- Zr3Ni3Sb4 (I-43d): a learned potential, at 300 K with vibrations, on a structure that the potential relaxed and DFT didn't finite-temperature volume V at 300 K (MLIP, vibrations included) 18.61 Å^3/atom [experimental value: volume = 18.60 Å³/atom (295 K, diffraction)]